DFT results

dimagnesium plumbide in Fm3̄m, -0.75% biaxial strain parallel to (001) by PBEsol -> energy relative to the unstrained cell 0.763 meV/atom, mean in-plane stress, positive in tension -0.609 GPa
Mg₅Cd₃S₈ in P222 by PBEsol -> formation energy -1.1 eV/atom
Al₂PAs in P3m1 by PET-OMAD-S (machine-learned potential) -> volume 22 Å³/atom
Cs₂SnGeCl₆ in P4/mmm by PET-MAD-S 1.6 (machine-learned potential) -> elastic constant C44 8.52 GPa
W3Mo5N8 in Cm, +2% biaxial strain in the (001) plane, other dimensions held by PBE -> density of states within about 0.4 eV of the Fermi level 0.389 states/eV per atom
LuSbAs in C2, +3% uniaxial strain along [010], other dimensions held by RPBE -> density of states within about 0.4 eV of the Fermi level 0.298 states/eV per atom
GaAlO₃ in R3, +1.5% biaxial strain parallel to (0001) by PBE -> energy relative to the unstrained cell 6.203 meV/atom, mean in-plane stress, positive in tension 6.946 GPa
NiCoF₂Cl₂ in Cmmm by PBE -> volume 15 Å³/atom
Pd2Ni2SiGe3 in Pm, +1.5% uniaxial strain along [100] by MACE-MPA-0 (machine-learned potential) -> volume 15 Å³/atom
gallium mononitride, +4.5% biaxial strain parallel to (0001) by r2SCAN -> volume 12 Å³/atom [observed: unstrained GaN (P63mc): volume = 11.52 Å³/atom (diffraction)]
PbHgSe₂ in P3m1 by LDA -> volume 32 Å³/atom
CuPt-ordered Ga₂PAs in R3m by HSE06@PBE -> theoretical band gap 1.5 eV [observed: GaP0.5As0.5 (alloy, F-43m): band gap = 2.05 eV]